DFT results

| Crystal | Symmetry | Case | Functional | Calculated band gap Eg [eV] | lab value |
|---|---|---|---|---|---|
| orthorhombic ordered SrHf₀.₅Zr₀.₅O₃ | #53 | - | PBE | 3.7 | - |
| trigonal GaAl₂As₂Sb | #156 | - | HSE06+D3(BJ) | 0.8 | - |
| rhombohedral ordered Ge₀.₇₅Si₀.₂₅ | #160 | - | HSE06@PBE | 0.8 | - |
| rhombohedral ordered InSe₀.₅S₀.₅ | #160 | external pressure of 6 GPa | PBE+D3 | 0.8 | - |
| monoclinic ordered Ga₀.₇₅Al₀.₂₅P₀.₇₅As₀.₂₅ | #8 | - | HSE06@PBE | 2.2 | - |
| orthorhombic Mg₃Hf₂O₇ (magnesium hafnium oxide) | #36 | - | r2SCAN | 5.3 | - |
| 4H-SiC | - | external pressure of 8 GPa | GW (G0W0 from PBE) | 3.1 | SiC (4H, P63mc) at ambient pressure: band gap = 3.2 eV (298 K) |
| HfPbSi2O8 | Imm2 | at 5 GPa | HSE06@PBE | 3.3 | - |
| paraelectric LiTaO₃ | - | +4.5% (0001) biaxial strain | TASK | 4.0 | unstrained LiTaO3 (R3c): band gap = 4.7 eV |
| B33 ZrNi | #63 | -2.4% (001) biaxial strain, out-of-plane dimension fixed | r2SCAN | 0.0 | unstrained ZrNi (CrB type, Cmcm): band gap = 0 eV (a metal, no gap) |
| monoclinic TiSiO₄ | #3 | uniaxial strain ε = -0.8% along [010] | PBEsol | 4.0 | - |
| orthorhombic ordered Sb₂Se₁.₅S₁.₅ | #31 | - | r2SCAN+D4 | 1.1 | Sb2Se1.5S1.5 (alloy, Pnma): band gap = 1.33 eV (nanostructure, optical absorption) |